Computed values

[hybrid DFT (HSE06)] orthorhombic SnCSi (space group Imm2, #44), +1.2% equibiaxial strain in (001): mean atomic volume = 17.2 Å3/atom
[PET-OMat-S (machine-learned potential)] trigonal Cd3STe2 (space group P3m1, #156): mean atomic volume = 32.8 Å3/atom
[DFT-PBEsol] tetragonal HfPt2Cu (space group P4/mmm, #123): mean atomic volume = 15.3 Å3/atom
[DFT (LDA)] tetragonal SrPt2B2C (space group I4/mmm, #139): mean atomic volume = 13.1 Å3/atom
[hybrid DFT (HSE06)] monoclinic Ag2CdGeS3Se (space group Cm, #8): mean atomic volume = 24.0 Å3/atom
[DFT (r2SCAN)] trigonal BaCu2GeS4 (space group P3121, #152), +0.8% equibiaxial strain in (0001): mean atomic volume = 21.8 Å3/atom; vs experiment: unstrained BaCu2GeS4 (P31): volume 21.65 Å³/atom (diffraction)
[MACE-MPA-0 (machine-learned potential)] tetragonal LaFeGa5 (space group P4/mmm, #123) (remark: not the ground state): mean atomic volume = 19.0 Å3/atom
[PET-OMat-S (machine-learned potential)] orthorhombic CSi3 (space group Cmcm, #63): mean atomic volume = 15.0 Å3/atom